Simulation summary

r2SCAN+rVV10 gives cubic ordered Mg0.75Cd0.25S (P-43m) a cell volume per atom of 23.1 Å³ per atom.
DFT-r2SCAN gives orthorhombic Hf4MnN2 (Cmcm) a cell volume per atom of 14.7 Å³ per atom.
DFT-r2SCAN predicts that trigonal Sc2TeO6 (P321) has a cell volume per atom of 11.8 Å³ per atom.
r2SCAN+rVV10 predicts that Ta3SBr7 (Cm) has a cell volume per atom of 25.0 Å³ per atom.
DFT-r2SCAN predicts that double perovskite Sr2LaBiO6 has a cell volume per atom of 15.9 Å³ per atom.
DFT-r2SCAN predicts that cubic YF3 (Pm-3m) has a cell volume per atom of 20.6 Å³ per atom. In the lab, YF3 (Pnma) shows a volume of 11.95 Å³/atom (diffraction).
DFT-HSE06 predicts that MgBeSi2Sb4 (I-4) has a cell volume per atom of 27.2 Å³ per atom.
r2SCAN+rVV10 gives orthorhombic Y4AsTe3 (Cmmm) a cell volume per atom of 27.9 Å³ per atom.